First-principles data

DD-RSH-CAM gives antisite S on the Zn sublattice in ordered Cd0.5Zn0.5S (space group Pna21) an ε(-1/-2) − Ev of 2.60 eV and an Ec − ε(-1/-2) of 0.73 eV.

r2SCAN+rVV10 gives a neutral vacant S site in Pd3P2S8 (palladium thiophosphate) (space group P-3m1) (Wyckoff 2d, x = 1/3, y = 2/3, z = 0.6, sulfur-rich growth) an energy of formation with atoms fixed at their unrelaxed positions of 1.19 eV and a change in net magnetic moment of 0.0 μB.

r²SCAN gives the (100) perovskite TbRhO3 surface (terminated by 2 O over Tb) a γ_surf of 1.86 J/m2.

r²SCAN gives the (111) surface of BiScO3 (space group C2/c) (ending in half a plane of O over Bi) a directionally averaged tensile surface stress of 0.7 N/m.

r2SCAN+rVV10 with HSE06 band edges predicts that Bi3SbTe6 (space group R-3m) has a p-type Fermi-level pinning energy relative to the valence band maximum of -0.26 eV and an n-type doping limit below the CBM of 0.00 eV.

r²SCAN predicts that the (10-12) surface of BaZnGe (space group P63/mmc) (ending in ZnGe over 2 Ba) has a directionally averaged tensile surface stress of 0.3 N/m.

HSE06 predicts that the (100) surface of Mg2ZrO4 (magnesium zirconium oxide) (space group C2/m) (terminated by O over Mg, from the bulk band edges) has an electron affinity χ of 1.73 eV.

r²SCAN gives a neutral vacant Mn site in B2 MnZn (Mn-rich) an E_form of 0.68 eV.

r²SCAN predicts that the (100) surface of Sc4Ir7Si6 (scandium iridium silicide) (space group Im-3m) (terminated by Si over Ir5Si4) has a work function Φ of 5.00 eV.

HSE06 predicts that F in an interstitial position complexed with La incorporated on the Hf sublattice in monoclinic hafnium oxide (space group P21/c) (remark: the host may rearrange around La_Hf–F_i(0)) has an ε(0/-2) − Ev of 1.94 eV and an Ec − ε(0/-2) of 3.75 eV.

r²SCAN predicts that the (001) surface of In2Cr3O8 (indium chromium oxide) (space group C2/m) (terminated by a half-occupied layer of O over a half-occupied layer of Cr, a half-occupied layer of O and In) has a site-projected magnetic moment of the outermost Cr atoms of 1.96 μB.

r2SCAN+rVV10 with HSE06 band edges gives W vacancy in 2H-WTe2 (space group P63/mmc) an ε(+2/+1) − Ev of 0.12 eV, an Ec − ε(+2/+1) of 1.12 eV, an ε(+1/0) − Ev of 0.33 eV, a donor ionization energy (+1/0) of 0.91 eV, an acceptor ionization energy (0/-1) of 0.74 eV and an Ec − ε(0/-1) of 0.50 eV.

DD-RSH-CAM gives a vacant O site in Ag2Ta4O11 (silver tantalum oxide) (space group R-3c) (36f site at (0.03, 0.28, 0.53)) (remark: further charges may be stable) an ε(+2/0) − Ev of 3.61 eV and an Ec − ε(+2/0) of 1.48 eV.

r²SCAN predicts that the B_Nb + Nb_B antisite pair in CrB-type niobium monoboride (charge: 0) (remark: ends as another defect, in which an exchanged atom lies far from the site that it was given) has an energy cost of swapping two nearby atoms of 9.40 eV.

HSE06 predicts that the (110) AgInTeSe surface (space group Cc) (terminated by Te over In, from the bulk band edges) has an IP of 5.65 eV.

r2SCAN with HSE06 band edges predicts that a vacant Se site in CdBe2Se3 (cadmium beryllium selenide) (space group Fdd2) (16b position, fractional coordinates 0.0, 0.26, 0.14) (remark: further charges may be stable) has an unpaired electron number in the q = +2 state of 0.00, an unpaired electron number in the q = 0 state of 0.00 and an unpaired electron number in the q = -1 state of 1.

HSE06 gives the (001) Dy4B4O11F2 surface (space group C2/c) (terminated by B over O and O, from the bulk band edges) (remark: 4f levels left out) an IP of 7.93 eV.

HSE06 predicts that Si incorporated on the Ga sublattice in ordered In0.125Ga0.875As (space group F-43m) (on the 24g position, fractional coordinates 0.0, 0.25, 0.25) (remark: further charges may be stable) has an ε(+1/0) − Ev of 1.05 eV and a donor ionization energy (+1/0) of 0.00 eV.

r²SCAN predicts that the (112) surface of Ba-Ag-Au-Zn compound Ba2AgAu3Zn4 (space group P-4m2) (terminated by AuZn over Ba2AgAuZn2) has a directionally averaged tensile surface stress of 0.1 N/m.

HSE06 gives the (110) surface of RbY3F10 (rubidium yttrium fluoride) (space group Fm-3m) (terminated by F (out of 5 F) over 2 F, 2 Y, 4 F (out of 5 F) and Rb2Y2F6, from the bulk band edges) an IP of 8.99 eV.

r2SCAN with HSE06 band edges predicts that interstitial H in Ag5(PO4)Se (space group P4/nmm) (in the growth that favours it most) has an E_form (EF at midgap) of 0.73 eV.

r2SCAN+rVV10 gives a small hole polaron in TlNdS2 (thallium neodymium sulfide) (space group R-3m) (remark: no self-trapped carrier was found) a polaron binding energy of 0.00 eV.

r²SCAN predicts that the (111) surface of Sc-Pd-Pt-Ga compound ScPdPtGa (space group F-43m) (terminated by a half-occupied layer of Pd over Sc and, on the other side, terminated by a half-occupied layer of Pd over Ga) has a mean specific surface energy of 1.40 J/m2 and an isotropic part of the mean tensile surface stress of 1.8 N/m.

r²SCAN predicts that CuInS2 (copper indium sulfide) (space group Pna21) has a volume per atom of 21.2 Å3/atom. Experiment gives CuInS2 (I-42d) a volume of 21.20 Å³/atom (diffraction).

r2SCAN+rVV10 predicts that KHSe3 (space group P-1) has an energy cost of exfoliation per unit area (ΔE_exf) of 15.8 meV Å⁻², an E_exf per atom of 64 meV per atom, an interlayer binding energy without relaxation of the isolated layer of 19.0 meV Å⁻² and a monolayer ionization energy of 5.02 eV.

r2SCAN+rVV10 predicts that the (11-20) surface of AgC2N3 (space group P3121) (ending in N over 2 C, 2 N, N, 2 Ag (out of Ag3C2N4) and 2 C and, on the other side, ending in AgC2N4 (out of Ag3C2N4) over 2 C, 2 N, Ag3C2N4 and 2 C) has a mean specific surface energy of 0.23 J/m2, an energy of occupied surface states above the valence band maximum of 0.44 eV and an isotropic part of the mean tensile surface stress of 0.1 N/m.

r2SCAN+rVV10 predicts that a randomly mixed alloy of HgSeTe (61.9% Te) (space group P3221) has a formation energy of -0.18 eV/atom.

r2SCAN+rVV10 gives a randomly mixed alloy of InAlAs (37.8% In) (space group F-43m) a volume per atom of 24.6 Å3/atom.

HSE06 gives a randomly mixed alloy of CdZnSe (88.6% Cd) (space group F-43m) a calculated band gap in the presence of spin-orbit coupling of 1.47 eV and a calculated band-gap bowing of 0.38 eV.

HSE06 predicts that C incorporated on the O sublattice in xenotime yttrium phosphate (remark: further charges may be stable) has an ε(-1/-2) − Ev of 5.23 eV and an Ec − ε(-1/-2) of 2.60 eV.

r2SCAN+rVV10 predicts that Mo(PO4)2 (space group P-3m1) has a formation energy of -2.13 eV/atom.

r²SCAN gives KCu4As2 (potassium copper arsenide) (space group R-3m) a volume per atom of 17.8 Å3/atom.